intermetallic EuAg3 (#225) by LDA => mean carrier speed at the Fermi energy 3.100 10⁵ m/s, maximum spin magnetic moment on a single atom 6.639 Bohr magnetons
ordered Cd0.5Zn0.5O (#115) by PBE+U => cell volume per atom 14.2 Å^3/atom
C40 CrSi2 (P6222), at 1.5 GPa by optB88-vdW => cell volume per atom 11.9 Å^3/atom; vs measured: CrSi2 (P6422) at ambient pressure: volume 12.02 Å³/atom (diffraction)
1T-HfSe2 (#164), +3% [11-20]/[0001] shear strain by HSE06 => computed direct gap E_g,dir 2.131 eV; vs measured: unstrained HfSe2 (1T, P-3m1): smallest direct gap 2.02 eV (reflectivity)
ordered Mg0.5Zn0.5Se (#156) by LDA => directional harmonic mean hole mass ⟨1/m_h*⟩⁻¹ 0.318 m_e
intermetallic PtCu4 (#166) by AM05 (remark: doubtful: it includes the strain energy of another functional's geometry) => ΔH_f -0.04 eV/atom
Cd3SSeTe (#156), biaxially strained by -1.5% in the (0001) plane by PET-OMat-S (machine-learned potential) => strain energy E_s 3.191 meV per atom, mean in-plane stress (negative in compression) -1.143 GPa
Ga3PAsSb (#156), biaxially strained by -1.5% in the (0001) plane by PBEsol => cell volume per atom 23.1 Å^3/atom
Ge2Sb2Se2Te3 (#8) by SevenNet-l3i5 (machine-learned potential) => frequency of the lowest Γ-point optical mode (negative values denote imaginary frequencies) -102.3 1/cm
lead tin sulfide PbSnS2 (#166) by PBE0 (remark: doubtful: the step to a band edge, which was taken from another method's bands, may not hold here) => computed band-gap energy 0.00 eV; vs measured: PbSnS2 (Pnma): optical gap 1.05 eV
Pb2SnTiO6 (P4/mmm) by PBE => cell volume per atom 13.3 Å^3/atom
InAgSSe (#9), constrained to the AgGaSSe lattice by PBEsol => ⟨d_NN⟩ 2.433 Å, mean distance d_avg of the 4 nearest atoms from the In site 2.492 Å
ordered Ba0.5Ca0.5TiO3 (#123), [001] axis strained uniaxially by +2% by PW91 => effective mass of electrons 0.55 m_e
strontium mercury tin oxide SrHg2SnO5 (#156) by r2SCAN+D3(BJ) => ΔH_f -1.14 eV/atom
tungsten rhenium selenide WReSe4 (#187), at p = 1 GPa by optB88-vdW => density of electronic states g(E) within roughly 0.2 eV on either side of the Fermi level 0.573 states/eV per atom
ordered Sn0.5Si0.5C (#115) by MACE-MPA-0 (machine-learned potential) => cell volume per atom 13.3 Å^3/atom
VGe3 (Pm-3n), +0.75% uniaxial strain along [111] by CHGNet 0.3.0 (machine-learned potential) => cell volume per atom 16.3 Å^3/atom
ordered CaMg1.75Zn0.25 (#38) by rSCAN (remark: doubtful: it includes the strain energy of another functional's geometry) => ΔH_f -0.13 eV/atom
ordered Mg0.5Cd0.5S0.5Se0.5 (#156), ε = +3.6% along [11-20], all other strain components zero by PBEsol+D3(BJ) => effective mass of electrons 0.15 m_e
SnSiO4 (Cmmm) by PET-MAD-S 1.6 (machine-learned potential) => compression modulus 253 GPa
intermetallic ZnGa2 (#225) by rev-vdW-DF2 => density of electronic states g(E) within roughly 0.2 eV on either side of the Fermi level 0.346 states/eV per atom, mean carrier speed at the Fermi energy 13.43 10⁵ m/s
rock-salt InSb (#225) by PET-MAD-S 1.6 (machine-learned potential) => compression modulus 51 GPa; vs measured: InSb (zincblende, F-43m): bulk modulus 46.5 GPa (ultrasonic)
CSiO4 (#173) by PBE => computed direct gap E_g,dir 6.292 eV
ordered Ge0.25Si0.75 (#31), +1.5% biaxial strain parallel to (001), zero out-of-plane strain by GFN1-xTB (tight binding) => frequency of the lowest Γ-point optical mode (negative values denote imaginary frequencies) 85.81 1/cm
rock-salt CaS (Fm-3m) by LDA => cell volume per atom 21.6 Å^3/atom; vs measured: volume 23.03 Å³/atom (diffraction)
Mg2HgSeTe2 (#156), +2.4% biaxial strain parallel to (0001), zero out-of-plane strain by PBEsol => frequency of the lowest Γ-point optical mode (negative values denote imaginary frequencies) 24.84 1/cm
MgCu2SiO4 (#164) by rigid-ion Morse (force field) (remark: without LO-TO splitting) => highest optical phonon frequency at Γ 1089 1/cm
Na2FBr (#59), biaxially strained by -2.4% in the (100) plane by CHGNet 0.3.0 (machine-learned potential) => strain energy E_s 4.345 meV per atom, mean in-plane stress (negative in compression) -1.328 GPa
RuSbAs (Pmn21), +1% biaxial strain in the (010) plane by PBE => cell volume per atom 19.8 Å^3/atom
ordered In0.25Ga0.75N (#8), biaxially strained by -0.5% in the (100) plane by PBE => directional harmonic mean hole mass ⟨1/m_h*⟩⁻¹ 0.302 m_e, strain energy E_s 0.728 meV per atom, mean in-plane stress (negative in compression) -1.703 GPa
zirconium sulfide ZrS2 (#164) by CHGNet 0.3.0+D3(BJ) (machine-learned potential) (remark: without LO-TO splitting) => highest optical phonon frequency at Γ 313 1/cm; vs measured: highest zone-centre phonon 335 cm⁻¹ (Raman at room temperature)
Pb7S4Se3 (#166), R-3m configuration, 14% heteroatomic pairs by LDA => energy measured from that of the R-3m ordering with an unlike-pair fraction of 29% 0.112 meV per atom